Calculated properties

| compound | symmetry | case | theory | remark | result | observed |
|---|---|---|---|---|---|---|
| NaLiAg2HfS4 | P-42m | - | MACE-MPA-0 (machine-learned potential) | - | volume per atom 26 Å³/atom | - |
| tetragonal LaRu$_{2}$Si$_{2}$N | I4/mmm | - | HSE12s | - | C$_{33}$ 278.6 GPa; C$_{44}$ 69.24 GPa; ν$_{VRH}$ 0.335; polycrystalline longitudinal sound velocity 6.334 km/s; transverse sound velocity v$_{t}$ of the polycrystalline aggregate 3.158 km/s; Debye temperature from elastic constants 421.3 K | - |
| cubic CuNiP | F$\bar{4}$3m | - | OFR2 | - | calculated VBM–CBM gap 0.0 eV | - |
| rhombohedral SrMg$_{2}$TeO$_{6}$ | R$\bar{3}$ | P = 5 GPa | PBEsol | - | lowest optical-branch frequency at the BZ center (negative for an imaginary mode) 104.7 cm⁻¹; average high-frequency dielectric constant 3.455; long-wavelength refractive index n$_{∞}$ averaged over polarisation directions 1.859; birefringence (n$_{e}$ − n$_{o}$) 0.055 | - |
| CrB-type nickel monoboride | - | - | PBEsol | - | density of states within about 0.2 eV of the Fermi energy 0.285 states/eV per atom; average v$_{F}$ 4.540 10⁵ m/s | - |
| YLu3Zr2P6 | Amm2 | +0.75% biaxial strain in the (010) plane | HSE06 | - | density of states within about 0.4 eV of the Fermi energy 0.220 states/eV per atom; total energy per atom referenced to zero strain 2.012 meV per atom; mean in-plane stress σ$_{∥}$ (positive = tensile) 2.082 GPa | - |
| trigonal Ba$_{3}$TiZr$_{2}$O$_{9}$ | P$\bar{3}$m1 | - | revPBE0 | - | calculated minimum direct band gap 5.094 eV | - |
| monoclinic SrNb$_{2}$Se$_{6}$ | C2/m | - | SevenNet-0 (machine-learned potential) | - | volume per atom 30 Å³/atom | - |
| monoclinic HfZrGe$_{2}$O$_{8}$ | Cm | P = 5 GPa | PBEsol | - | volume per atom 12 Å³/atom | - |
| tetragonal ZrNi$_{2}$Si$_{2}$ | I4/mmm | P = 2.5 GPa | PBEsol | without LO-TO splitting | top zone-centre optical mode 513 cm⁻¹ | - |
| cubic CuAlGe | F$\bar{4}$3m | - | LDA | without LO-TO splitting | top zone-centre optical mode 281 cm⁻¹ | - |
| Pb2In2STe4 | R3m | on the lattice of Pb2Bi2STe4 | LDA | - | calculated VBM–CBM gap 0.0 eV | - |
| hexagonal CsNaLa$_{2}$O$_{4}$ | P$\bar{6}$m2 | - | r2SCAN | - | electron band mass 0.66 m_e | - |
| monoclinic CdInGaSe$_{2}$Te$_{2}$ | C2 | P = 4 GPa | HSE06 | - | volume per atom 28 Å³/atom | - |
| tetragonal AgSn | P4/nmm | - | r²SCAN-L | doubtful: it relaxed to a cell whose proportions differ from the given one's by over 8% | enthalpy of formation 0.1 eV/atom | - |
| rhombohedral CaBi$_{2}$TiO$_{6}$ | R3 | - | PBEsol | - | C$_{33}$ 102.7 GPa; C$_{44}$ 36.74 GPa; ν$_{VRH}$ 0.334; polycrystalline longitudinal sound velocity 4.386 km/s; transverse sound velocity v$_{t}$ of the polycrystalline aggregate 2.190 km/s; Debye temperature from elastic constants 304.8 K | - |
| hexagonal Ti$_{3}$Rh$_{2}$CoAl$_{3}$ | P$\bar{6}$2m | - | r2SCAN | - | density of states within about 0.2 eV of the Fermi energy 0.496 states/eV per atom; electron spin polarization in an energy window around E$_{F}$ 11.17 %; max. atomic spin moment m$_{s}$ 0.763 Bohr magnetons | - |
| LaTi2SnC | P4/mmm | - | r²SCAN+SOC | doubtful: the cells may be in different spin or electronic states, so their differences needn't come from the stated change | density of states within about 0.2 eV of the Fermi energy 0.666 states/eV per atom | - |
| rhombohedral CsLuTeSe | R3m | - | PBEsol | - | enthalpy of formation -1.5 eV/atom | - |
| r-BN | R3m | +2% uniaxial strain along [11-20] | r²SCAN+rVV10 | - | mean transverse strain ε$_{trans}$ -0.211 % | - |
| tetragonal Zr$_{2}$LiAu | P4/mmm | in the unit cell of Zr$_{2}$PdAu | MS-PBEl | - | density of states within about 0.2 eV of the Fermi energy 0.992 states/eV per atom; average v$_{F}$ 3.726 10⁵ m/s | - |
| tetragonal InGa$_{2}$AsP$_{2}$ | I$\bar{4}$m2 | - | PET-MAD-S 1.6 (machine-learned potential) | - | Voigt–Reuss–Hill shear modulus 38.86 GPa; Young's modulus (Voigt–Reuss–Hill average) 97.75 GPa; C$_{11}$ 126.0 GPa; C$_{12}$ 24.51 GPa; C$_{13}$ 50.17 GPa; C$_{33}$ 103.7 GPa | - |
| orthorhombic ZrCoZn | Cmcm | uniaxially strained by +0.8% along [001] | LDA | - | density of states within about 0.2 eV of the Fermi energy 0.586 states/eV per atom; total energy per atom referenced to zero strain 0.494 meV per atom; stress along the uniaxial loading direction (positive for tension) 1.282 GPa | - |
| trigonal Be$_{3}$Hg$_{2}$ZnS$_{6}$ | P3m1 | - | HSE06 | - | calculated minimum direct band gap 1.115 eV | - |
| Si5C3 | I-42m | - | optB88-vdW | - | volume per atom 13 Å³/atom | - |
| tetragonal BaCaMg | I4mm | - | HSE06 | - | enthalpy of formation 0.0 eV/atom | - |
| chalcopyrite copper aluminum sulfide | I$\bar{4}$2d | uniaxially strained by +3% along [001] | r2SCAN | without LO-TO splitting | top zone-centre optical mode 441 cm⁻¹ | unstrained CuAlS2 (I-42d): highest zone-centre phonon = 446 cm⁻¹ (single crystal, 300 K, Raman scattering) |
| tetragonal ZrScRu$_{2}$Co$_{4}$C$_{2}$ | I4/mmm | - | PBEsol | - | total magnetic moment per atom 0.1 Bohr magnetons per atom | - |
| tetragonal Mg$_{5}$CdIr$_{4}$Ag$_{2}$ | I4/mmm | - | r2SCAN | - | volume per atom 16 Å³/atom | - |
| tetragonal Zn$_{2}$SSe | I$\bar{4}$2d | biaxial ε$_{∥}$ = +0.5%, (110) plane | PBEsol | - | lowest optical-branch frequency at the BZ center (negative for an imaginary mode) 76.31 cm⁻¹ | - |
| orthorhombic Cs$_{4}$BiAsSb$_{4}$ | Fmm2 | in the unit cell of Fr$_{4}$BiAsSb$_{4}$ | PBEsol | without LO-TO splitting | top zone-centre optical mode 230 cm⁻¹ | - |
| rhombohedral Mg$_{2}$Pb$_{3}$ | R$\bar{3}$m | - | PBEsol | - | lowest optical-branch frequency at the BZ center (negative for an imaginary mode) 17.18 cm⁻¹ | - |